Computed values

HLE17 gives a Sb$_\text{Mg}$ center (site 1 of 2) in MgS$_2$O$_7$ (magnesium disulfate) (P$\bar{1}$) (25% Sb) a calculated maximum gap around the Fermi energy of 2.511 eV and a calculated ε(lowest unoccupied) − ε(highest occupied) of 2.089 eV.
r²SCAN gives a neutral O vacancy (3-fold site) in FeB2O4 (C2/c) (28-atom cell) (remark: not the ground state) a calculated maximum gap around the Fermi energy of 0.745 eV and a calculated ε(lowest unoccupied) − ε(highest occupied) of 0.745 eV.
HSE06 gives a Ga$_\text{Zn}$ center in ilmenite-type zinc metasilicate (1 in 8) a calculated maximum gap around the Fermi energy of 3.907 eV, a calculated ε(lowest unoccupied) − ε(highest occupied) of 0.894 eV, a net magnetic moment of the simulation cell (spin only) of 1 μB and a highest spin magnetic moment among all atomic sites of 0.243 μB.
HSE06 gives Sc6AlN7 (C2/m) a calculated maximum gap around the Fermi energy of 1.179 eV and a calculated ε(lowest unoccupied) − ε(highest occupied) of 1.179 eV.
HSE06 predicts that a Ga$_\text{B}$ center in Tl$_3$BO$_3$ (thallium(I) orthoborate) (P6$_3$/m) (1 in 4) has a calculated maximum gap around the Fermi energy of 1.736 eV and a calculated ε(lowest unoccupied) − ε(highest occupied) of 1.736 eV.
PBEsol predicts that a neutral S vacancy (next to 2 Cu and 2 Zr) in a sheet of Cu2ZrS3 (36-atom cell) has a calculated maximum gap around the Fermi energy of 0.535 eV and a calculated ε(lowest unoccupied) − ε(highest occupied) of 0.535 eV.
r²SCAN+rVV10 predicts that AlB4N5 (Imm2) has a calculated maximum gap around the Fermi energy of 3.854 eV and a calculated ε(lowest unoccupied) − ε(highest occupied) of 3.854 eV.
LDA gives a B$_\text{Sb}^{×}$ center (site 2 of 3) in B$_6$P$_2$AsSb$_3$ (P3m1) (48-atom cell) a calculated maximum gap around the Fermi energy of 0.246 eV and a calculated ε(lowest unoccupied) − ε(highest occupied) of 0.000 eV.
N12 gives a Ba$_\text{La}$ center in LaNi$_2$O$_4$ (C2/c) (1 in 4) a calculated maximum gap around the Fermi energy of 0.529 eV and a calculated ε(lowest unoccupied) − ε(highest occupied) of 0.000 eV.
HSE06 predicts that a Cd$_\text{Mg}$ center in orthorhombic magnesium silicon nitride (1 in 8) has a calculated maximum gap around the Fermi energy of 4.853 eV and a calculated ε(lowest unoccupied) − ε(highest occupied) of 4.853 eV. As measured, undoped MgSiN2 (Pna21) has a band gap of 5.6 eV (X-ray emission and absorption).
DD-r²SCANH gives SeS (selenium monosulfide) (P2$_1$2$_1$2$_1$) a calculated maximum gap around the Fermi energy of 2.087 eV and a calculated ε(lowest unoccupied) − ε(highest occupied) of 2.087 eV.
HSE06 predicts that Ti substituting for Ag in AgAlTe2 (I-42d) (1 in 8) (remark: doubtful: the moment doesn't fit the electron count, so bands are partly filled on this k-mesh) has a calculated maximum gap around the Fermi energy of 1.585 eV, a calculated ε(lowest unoccupied) − ε(highest occupied) of 0.000 eV, a net magnetic moment of the simulation cell (spin only) of 2.75 μB and a highest spin magnetic moment among all atomic sites of 1.725 μB. Experiment gives undoped AgAlTe2 (I-42d) a band gap of 2.27 eV (300 K, room-temperature measurement quoted from Tell et al.).